Benchmark for γ2-Mn5Al8 (R3m)

Lattice constant a
- calculated, r²SCAN: 12.82 Å
- expt.: 12.63 Å (powder diffraction)

Formation energy
- calculated, MACE-MPA-0 (machine-learned potential): -0.236 eV/atom
- calculated, SevenNet-0 (machine-learned potential): -0.225 eV/atom
- calculated, r2SCAN+rVV10: -0.184 eV/atom
- calculated, r²SCAN: -0.18 eV/atom
- calculated, SevenNet-l3i5 (machine-learned potential): -0.243 eV/atom
- calculated, PBEsol: -0.21 eV/atom
- expt.: -40.8 kcal/mol, or -0.136 eV/atom (formation enthalpy, 298 K)

Lattice constant c
- calculated, r²SCAN: 7.845 Å
- expt.: 7.933 Å (powder diffraction)